orthorhombic Ag4Cu3In3 (space group Amm2) (external pressure of 10 GPa) was studied in rev-vdW-DF2, where its cell volume per atom equals 16.3 Å³ per atom. Within rev-vdW-DF2, orthorhombic BAs (space group Fmm2) is found to have a cell volume per atom of 18.8 Å³ per atom. When BAs (F-43m) is measured, the volume is 13.63 Å³/atom (diffraction). Within DFT (PBE), AuCdSn2 (space group P-6m2) (+2.4% uniaxial strain along [11-20], other dimensions held) is found to have a calculated band-gap energy of 0.00 eV. Within r²SCAN+D3(BJ), Cd3S2Te (space group I-4m2) is found to have a formation energy per atom of -0.71 eV per atom. Within MACE-MPA-0 (machine-learned potential), monoclinic TaNbVN3 (space group Pm) is found to have a formation energy per atom of -0.97 eV per atom. cubic Ag4In7Sn (space group P-43m) was studied in DFT-LDA (remark: without LO-TO splitting), where its highest Γ-point phonon frequency equals 168 cm^-1. Within DFT (PBEsol), tetragonal PbTiO3 (space group P4mm) (+1.5% (100) biaxial strain) (remark: without LO-TO splitting) is found to have a highest Γ-point phonon frequency of 679 cm^-1. Experiment gives unstrained PbTiO3 (tetragonal, P4mm) a highest zone-centre phonon of 794 cm⁻¹ (single crystal, A1(LO3) mode, Raman). Within r²SCAN+D3(BJ), trigonal GaAlN2 (space group P3m1) (P3m1 ordered phase, 50% dissimilar pairs) is found to have a calculated band-gap energy of 3.38 eV. zinc-blende GaP was studied in GW (G0W0 from PBEsol), where its calculated smallest direct gap equals 2.377 eV. As measured, GaP (F-43m) has a smallest direct gap of 2.78 eV (zincblende, 300 K, at zone centre). Within DFT (PBEsol), orthorhombic In2VPO8 (space group Amm2) (+3.6% (001) biaxial strain) is found to have an elastic strain energy of 18.72 meV per atom and a mean in-plane normal stress in the tension-positive convention of 6.419 GPa. Within DFT (PBE), trigonal Hf3Ru3BiAs2 (space group P3) (remark: doubtful: it includes the strain energy of another functional's geometry) is found to have a formation energy per atom of -0.44 eV per atom. ZrNb5N6 (space group R32) (at 6 GPa) was studied in r2SCAN meta-GGA, where its density of states N(E) averaged over approximately EF ± 0.4 eV equals 0.274 states/eV per atom. trigonal Zr2Si3C3Sn2 (space group P3m1) (keeping the Ge2Si3C3Sn2 lattice) was studied in PW91, where its calculated band-gap energy equals 0.00 eV. Within DFT (PBEsol), rhombohedral Li2TaNbO6 (space group R3) (external pressure of 3 GPa) (remark: doubtful: the result may have an error that comes from the set-up or the analysis) is found to have a me* of 1.26 m_0. Within WC, rock-salt BaS (space group Fm-3m) (+0.5% biaxial strain in the (001) plane) is found to have a hole effective mass (harmonic mean over directions) of 0.532 m_0, an elastic strain energy of 0.618 meV per atom and a mean in-plane normal stress in the tension-positive convention of 0.602 GPa. Within DFT (PBE), tetragonal Ir4SiGe3 (space group I4mm) is found to have a calculated density of 13.88 g cm⁻³, an average nearest-neighbour interatomic distance of 2.516 Å, an a-axis lattice constant of 4.787 Å, a c-axis length of 10.60 Å and a mean distance between the Ir site and its first-shell neighbors of 2.740 Å. orthorhombic TiTaCoAl (space group Pmmm) (shear strain of +2.25% between the [001] and [100] directions) was studied in PW91, where its density of states N(E) averaged over approximately EF ± 0.2 eV equals 1.041 states/eV per atom, its average Fermi velocity equals 3.387 10⁵ m/s, its elastic strain energy equals 1.323 meV per atom and its τ equals 1.215 GPa. trigonal GaAlNP (space group P3m1) (-1.2% [11-20] uniaxial strain) was studied in DFT (PBE), where its cell volume per atom equals 16.0 Å³ per atom. Within WC, monoclinic InGaAsBi (space group Cm) (remark: doubtful: it includes the strain energy of another functional's geometry) is found to have a formation energy per atom of -0.06 eV per atom. Within PET-OMat-S (machine-learned potential), tetragonal SrPd2Ge2 (space group I4/mmm) is found to have a formation energy per atom of -0.71 eV per atom. Within MACE-MPA-0 (machine-learned potential), cubic MgZnO2 (space group F-43m) is found to have a cell volume per atom of 12.3 Å³ per atom. Within DFT (PBE), orthorhombic MgGeV2O8 (space group Amm2) is found to have a hole effective mass (harmonic mean over directions) of 1.675 m_0. Within DFT (PBEsol), orthorhombic Ag2CdSiSe4 (space group Ama2) is found to have a cell volume per atom of 25.0 Å³ per atom. hexagonal BN (space group P-6m2) (relaxed from P-6m2) was studied in GW (G0W0 from PBE), where its calculated smallest direct gap equals 5.948 eV. Experiment gives BN (hexagonal (h-BN), P63/mmc) a smallest direct gap of 6.45 eV (film, doped, 300 K, photocurrent excitation spectroscopy).